Simulation summary

At the a Pourbaix diagram (r²SCAN+rVV10, with tabulated energies of ions and oxides) level, Pb2Bi2Se5 [P-3m1] shows a largest share of its atoms other than O and H that dissolve or leave as gas at pH 7 from −0.7 to 0.7 V of 67 %, a volume of the solids with oxygen that it turns into where it is least stable at pH 7 from −0.7 to 0.7 V, over its own of 0.0 and a largest driving force to decompose in water at pH 7 from −0.7 to 0.7 V of 0.63 eV per atom. According to a Pourbaix diagram (r²SCAN+rVV10, with tabulated energies of ions and oxides), LaOSe [Cmce, No. 64] has a largest share of its atoms other than O and H that dissolve or leave as gas at pH 7 from −0.7 to 0.7 V of 100 %, a volume of the solids with oxygen that it turns into where it is least stable at pH 7 from −0.7 to 0.7 V, over its own of 0.0 and a largest driving force to decompose in water at pH 7 from −0.7 to 0.7 V of 0.55 eV per atom. According to a Pourbaix diagram (r²SCAN, with tabulated energies of ions and oxides), copper indium telluride (CuInTe2) [I-42d, No. 122] has a largest share of its atoms other than O and H that dissolve or leave as gas at pH 7 from −0.7 to 0.7 V of 50 %, a volume of the solids with oxygen that it turns into where it is least stable at pH 7 from −0.7 to 0.7 V, over its own of 0.6 and a largest driving force to decompose in water at pH 7 from −0.7 to 0.7 V of 0.87 eV per atom. At the a Pourbaix diagram (r²SCAN+D4, with tabulated energies of ions and oxides) level, Sb2TeSe2 [R3m, No. 160] shows a largest share of its atoms other than O and H that dissolve or leave as gas at pH 7 from −0.7 to 0.7 V of 100 %, a volume of the solids with oxygen that it turns into where it is least stable at pH 7 from −0.7 to 0.7 V, over its own of 0.0 and a largest driving force to decompose in water at pH 7 from −0.7 to 0.7 V of 1.05 eV per atom. According to a Pourbaix diagram (r²SCAN+rVV10, with tabulated energies of ions and oxides), La4O5Se2 [C2/m] has a largest share of its atoms other than O and H that dissolve or leave as gas at pH 7 from −0.7 to 0.7 V of 100 %, a volume of the solids with oxygen that it turns into where it is least stable at pH 7 from −0.7 to 0.7 V, over its own of 0.0 and a largest driving force to decompose in water at pH 7 from −0.7 to 0.7 V of 0.63 eV per atom. According to a Pourbaix diagram (r²SCAN+rVV10, with tabulated energies of ions and oxides), YBiOSe2 [P-3m1] has a largest share of its atoms other than O and H that dissolve or leave as gas at pH 7 from −0.7 to 0.7 V of 75 %, a volume of the solids with oxygen that it turns into where it is least stable at pH 7 from −0.7 to 0.7 V, over its own of 0.0 and a largest driving force to decompose in water at pH 7 from −0.7 to 0.7 V of 0.57 eV per atom. At the a Pourbaix diagram (r²SCAN+rVV10, with tabulated energies of ions and oxides) level, HgBaS2 [Pmc2_1, No. 26] shows a largest share of its atoms other than O and H that dissolve or leave as gas at pH 7 from −0.7 to 0.7 V of 75 %, a volume of the solids with oxygen that it turns into where it is least stable at pH 7 from −0.7 to 0.7 V, over its own of 0.0 and a largest driving force to decompose in water at pH 7 from −0.7 to 0.7 V of 1.94 eV per atom. According to a Pourbaix diagram (r²SCAN+D4, with tabulated energies of ions and oxides), RhSbSe [Pca2_1, No. 29] has a largest share of its atoms other than O and H that dissolve or leave as gas at pH 7 from −0.7 to 0.7 V of 33 %, a volume of the solids with oxygen that it turns into where it is least stable at pH 7 from −0.7 to 0.7 V, over its own of 1.1 and a largest driving force to decompose in water at pH 7 from −0.7 to 0.7 V of 0.36 eV per atom. At the a Pourbaix diagram (r²SCAN+rVV10, with tabulated energies of ions and oxides) level, HgAgKTeSe [Cmc2_1, No. 36] shows a largest share of its atoms other than O and H that dissolve or leave as gas at pH 7 from −0.7 to 0.7 V of 60 %, a volume of the solids with oxygen that it turns into where it is least stable at pH 7 from −0.7 to 0.7 V, over its own of 0.0 and a largest driving force to decompose in water at pH 7 from −0.7 to 0.7 V of 0.46 eV per atom. According to a Pourbaix diagram (r²SCAN+rVV10, with tabulated energies of ions and oxides), CuYOSe [P4/nmm, No. 129] has a largest share of its atoms other than O and H that dissolve or leave as gas at pH 7 from −0.7 to 0.7 V of 67 %, a volume of the solids with oxygen that it turns into where it is least stable at pH 7 from −0.7 to 0.7 V, over its own of 0.3 and a largest driving force to decompose in water at pH 7 from −0.7 to 0.7 V of 0.36 eV per atom. At the a Pourbaix diagram (r²SCAN+rVV10, with tabulated energies of ions and oxides) level, Bi4Au3La3 [I-43d, No. 220] shows a largest share of its atoms other than O and H that dissolve or leave as gas at pH 7 from −0.7 to 0.7 V of 70 %, a volume of the solids with oxygen that it turns into where it is least stable at pH 7 from −0.7 to 0.7 V, over its own of 0.0 and a largest driving force to decompose in water at pH 7 from −0.7 to 0.7 V of 1.94 eV per atom. At the a Pourbaix diagram (r²SCAN, with tabulated energies of ions and oxides) level, CdBiAgSe3 [Cmcm, No. 63] shows a largest share of its atoms other than O and H that dissolve or leave as gas at pH 7 from −0.7 to 0.7 V of 58 %, a volume of the solids with oxygen that it turns into where it is least stable at pH 7 from −0.7 to 0.7 V, over its own of 0.0 and a largest driving force to decompose in water at pH 7 from −0.7 to 0.7 V of 0.59 eV per atom. According to a Pourbaix diagram (r²SCAN+rVV10, with tabulated energies of ions and oxides), NaLaSe4 [P4/nbm] has a largest share of its atoms other than O and H that dissolve or leave as gas at pH 7 from −0.7 to 0.7 V of 100 %, a volume of the solids with oxygen that it turns into where it is least stable at pH 7 from −0.7 to 0.7 V, over its own of 0.0 and a largest driving force to decompose in water at pH 7 from −0.7 to 0.7 V of 0.97 eV per atom. According to a Pourbaix diagram (r²SCAN+rVV10, with tabulated energies of ions and oxides), Cd3Tl2Se4 [P-4m2, No. 115] has a largest share of its atoms other than O and H that dissolve or leave as gas at pH 7 from −0.7 to 0.7 V of 100 %, a volume of the solids with oxygen that it turns into where it is least stable at pH 7 from −0.7 to 0.7 V, over its own of 0.0 and a largest driving force to decompose in water at pH 7 from −0.7 to 0.7 V of 0.47 eV per atom. According to a Pourbaix diagram (r²SCAN, with tabulated energies of ions and oxides), Ir4Zn3Te9 [R3, No. 146] has a largest share of its atoms other than O and H that dissolve or leave as gas at pH 7 from −0.7 to 0.7 V of 75 %, a volume of the solids with oxygen that it turns into where it is least stable at pH 7 from −0.7 to 0.7 V, over its own of 0.0 and a largest driving force to decompose in water at pH 7 from −0.7 to 0.7 V of 0.68 eV per atom.